Computed values

Formula & Space group & System & Method & Result & expt. \\
\hline
BaSr2O3 & P-3m1 & P-3m1 order with 17% unlike pairs & DFT (PBE) & computed VBM–CBM gap 2.39 eV & - \\
fcc technetium & - & - & DFT (PBE) & computed VBM–CBM gap 0.00 eV & Tc (phase not stated): band gap 0 eV (metallic, no gap) \\
AlBN$_{2}$ & No. 156 & - & PBE+D3(BJ) & volume 12.1 Å3/atom & - \\
PtNiSi & P63/mmc & at 2.5 GPa & DFT (PBEsol) & electronic DOS g(E$_{F}$) 0.534 states/eV per atom & - \\
Th$_{2}$FeN$_{3}$ & No. 71 & - & r2SCAN meta-GGA & crystal density 11.06 g/cm³; ⟨d$_{NN}$⟩ 2.136 Å; a 3.581 Å; b-axis length 3.692 Å; lattice constant c 12.76 Å; mean distance d$_{avg}$ of the 4 nearest atoms from the Fe site 1.984 Å & - \\
Co$_{3}$NiGeSi$_{3}$ & No. 6 & - & DFT (PBEsol) & enthalpy of formation -0.54 eV atom⁻¹ & - \\
bcc vanadium metal & - & (110) in-plane biaxial strain of +0.5% & DFT (PBE) & volume 13.5 Å3/atom & unstrained V (Im-3m): volume 13.85 Å³/atom (diffraction) \\
Ti$_{2}$Ag & No. 139 & under uniaxial strain of +3% in the [110] direction & DFT (PBEsol) & volume 16.7 Å3/atom & - \\
Mg2GeSiN4 & P21 & +1% biaxial strain in the (010) plane, other dimensions held & PBE0@PBE & computed E$_{g}$^dir 5.439 eV & - \\
HfPtS$_{4}$ & No. 10 & - & PBE+D3(BJ) & electron effective mass m* 0.43 m₀ & - \\
WMoS2Te2 & Cm & +1.5% biaxial strain in the (100) plane & GW (G₀W₀@PBEsol) & computed VBM–CBM gap 0.90 eV & - \\
ScGa$_{2}$Al$_{2}$N$_{5}$ & No. 160 & pressure: 2.5 GPa & PET-OMAD-S (machine-learned potential) & volume 11.4 Å3/atom & - \\
MgZn$_{2}$O$_{3}$ & No. 156 & (0001) in-plane biaxial strain of -1.5% & rigid-ion Morse (force field) & volume 11.6 Å3/atom & - \\
LiNi$_{6}$P$_{4}$ & No. 187 & - & SevenNet-0 (machine-learned potential) & B$_{0}$ 174 GPa & - \\
Ni$_{3}$Pd & No. 166 & - & DFT (PBEsol) & DOS near E$_{F}$ (about ±0.2 eV) 1.634 states/eV per atom; average electron speed at the Fermi level 2.581 10⁵ m/s; electron spin polarization in an energy window around E$_{F}$ -76.19 %; largest atomic spin magnetic moment 0.707 Bohr magnetons & - \\
ordered Sn$_{0.75}$Si$_{0.25}$ & No. 156 & - & rev-vdW-DF2 & DOS near E$_{F}$ (about ±0.2 eV) 0.098 states/eV per atom & - \\